First-principles data

Experimentally, CdSiP2 (I-42d) has a band gap of 2.2 eV. With G₀W₀@r2SCAN, plus r2SCAN's shift by spin-orbit coupling, we obtain for CdSiP2 in I-42d, tetragonal (at the r2SCAN geometry) a calculated E_g of 2.12 eV. As measured, SrCl2 (Fm-3m) has a zone-centre TO phonon of 147 cm⁻¹ (fluorite). With hybrid DFT (HSE06), we obtain for fluorite-type SrCl2 in Fm-3m a Γ-point TO mode frequency of 132 1/cm. Experimentally, K3Nb2AsSe11 (Cc) has a volume of 27.76 Å³/atom (diffraction). With vdW-DF2, we obtain for K3Nb2AsSe11 in Cc an atomic volume of 31.1 Å3/atom. Calculations on Ba6SbB3S12 in P2_1/c, monoclinic with hybrid DFT (HSE06) yield a calculated smallest direct gap of 3.42 eV. Experimentally, BiCu3S3 (P212121) has a = 6.716, b = 7.723, c = 10.395 Å (diffraction, on the paper's own axes). With r2SCAN-L, we obtain for BiCu3S3 in P2_12_12_1, orthorhombic an a-axis lattice constant of 6.701 angstrom, a b lattice parameter of 7.704 angstrom and a unit-cell edge length c of 10.510 angstrom. As measured, BiCdO2Cl (P21/m) has a = 7.588, b = 4.14, c = 6.059 Å (293 K, powder X-ray diffraction, on the paper's own axes). With AM05, we obtain for BiCdO2Cl in P2_1/m, monoclinic an a-axis lattice constant of 6.301 angstrom, a b lattice parameter of 4.208 angstrom, a unit-cell edge length c of 7.541 angstrom and a unit-cell angle β of 95.10 degrees. Experiment gives Mo (Im-3m) a = 3.15 Å. Calculations on bcc Mo with BLYP yield an a-axis lattice constant of 3.202 angstrom. When SeCl4 (C2/c) is measured, the formation enthalpy is -189 kJ/mol (298 K). With vdW-DF-cx, we obtain for SeCl4 in C2/c, monoclinic a formation energy per atom of -0.52 eV/atom. Experiment gives RbSn2Br5 (I4/mcm) an optical gap of 3.2 eV (powder, optical spectroscopy). With r2SCAN0, we obtain for RbSn2Br5 in I4/mcm, tetragonal a calculated E_g of 3.99 eV. When TlBiS2 (R-3m) is measured, the band gap is 0.4 eV. Calculations on TlBiS2 in R-3m, rhombohedral with r2SCANh yield a calculated smallest direct gap of 1.11 eV. Calculations on Cs2In2(Te4O10)(TeO3)2 in P-1 (on the r2SCAN structure) with an optimally tuned hybrid with spin-orbit coupling yield a calculated E_g of 5.22 eV. With DFT (r2SCAN), we obtain for Sc5Sn3 in P63/mcm a net spin moment of 0.04 Bohr magnetons per atom. Experimentally, EuSe (Fm-3m) has a zone-centre LO phonon of 176 cm⁻¹ (cubic, 4.2 K, Raman scattering). Calculations on rocksalt EuSe with revPBE (remark: the same as its TO mode, since it is a metal in this method) yield a wavenumber of the LO mode at the zone centre of 123 1/cm. Experimentally, TbMnO3 (Pnma) has an electronic permittivity of 5.37 (orthorhombic distorted perovskite, single crystal, along b, infrared reflectivity). Calculations on perovskite TbMnO3 with revPBE yield a high-frequency relative permittivity of 7.25. In experiments on Ni3Al (Pm-3m), the saturation moment per atom is 0.0575 μB (L12). Calculations on γ′-Ni3Al in Pm-3m, cubic with r2SCAN+D4 yield a net spin moment of 0.22 Bohr magnetons per atom. When SiP2O7 (Pa-3) is measured, a = 7.475 Å (cubic). Calculations on SiP2O7 in Pa-3 with revPBE yield an a-axis lattice constant of 7.784 angstrom. In the lab, CaNb2O6 (Pbcn) shows a refractive index of 2.1 (along b, immersion in S-Se melts). With BLYP, we obtain for columbite CaNb2O6 (remark: of the electrons alone, at long wavelengths) a refractive index of 2.13 and an optical birefringence of 0.161. Calculations on Sc3CrO6 in R-3 with revPBE (remark: in its own antiferromagnetic order) yield a net spin moment of 0.00 Bohr magnetons per atom. Experimentally, WB (I41/amd) has a = 3.115, c = 16.93 Å (α, MoB type). Calculations on α-WB in I41/amd with rev-vdW-DF2 yield an a-axis lattice constant of 3.135 angstrom and a unit-cell edge length c of 16.932 angstrom. In the lab, Mg3Cd (P63/mmc) shows a Debye temperature of 290 K. Calculations on D019 Mg0.75Cd0.25 with hybrid DFT (HSE06) yield a T_D of 312 K. With rev-vdW-DF2, we obtain for xenotime YPO4 a formation energy per atom of -3.18 eV/atom. Calculations on monoclinic KLuW2O8 with DFT (PBEsol) yield a frequency of the highest optical mode at Γ with LO–TO splitting of 924 1/cm. Experiment gives TiS3 (P21/m) a highest zone-centre phonon of 556 cm⁻¹ (monoclinic, 300 K, Raman spectroscopy). With r2SCAN+D3, we obtain for TiS3 in P21/m (remark: without LO-TO splitting) an ω_max(Γ) of 573 1/cm. With HSE06+D3, we obtain for scheelite-type CaWO4 a calculated smallest direct gap of 5.80 eV. In the lab, KIO3 (monoclinic) shows a formation enthalpy of -121.5 kcal/mol (298 K). Calculations on rhombohedral KIO3 in R3m with DFT (PBEsol) yield a formation energy per atom of -0.99 eV/atom. In the lab, VN (Fm-3m) shows a bulk modulus of 267.7 GPa (film, from elastic constants measured by line-focus acoustic microscopy). Calculations on rocksalt VN with OFR2 yield a B_0 of 339 GPa. Calculations on Sr2Co2O5 in Ima2 with DFT (r2SCAN) yield a B_0 of 105 GPa. When GdAgGe (P-62m) is measured, a = 7.154, c = 4.237 Å (single crystal, single-crystal X-ray diffraction). With HSEsol, we obtain for GdAgGe in P-62m an a-axis lattice constant of 7.106 angstrom and a unit-cell edge length c of 4.226 angstrom. Experimentally, AgGaSe2 (I-42d) has a = 5.985, c = 10.9 Å (chalcopyrite, 298 K). Calculations on chalcopyrite AgGaSe2 in I-42d, tetragonal with DFT (PBEsol) yield an a-axis lattice constant of 5.919 angstrom and a unit-cell edge length c of 11.093 angstrom. Calculations on PrPt in Pnma, orthorhombic with vdW-DF2 yield an a-axis lattice constant of 7.682 angstrom, a b lattice parameter of 4.751 angstrom and a unit-cell edge length c of 5.966 angstrom. As measured, TaB2 (P6/mmm) has a Debye temperature of 452 K (calorimetric, low temperature, acoustic modes only convention, low-temperature heat capacity). With vdW-DF-cx, we obtain for AlB2-type TaB2 in P6/mmm a speed of sound for longitudinal waves of 6.88 km/s, a transverse sound velocity of 4.06 km/s and a T_D of 638 K. Measurements on LiAl(PO4)(OH) (P-1) find a refractive index of 1.636 (montebrasite, at 589 nm, greatest principal value). With PBE+D3, we obtain for montebrasite (LiAl(PO4)(OH)) (remark: of the electrons alone, at long wavelengths) a refractive index of 1.67 and an optical birefringence of 0.0327.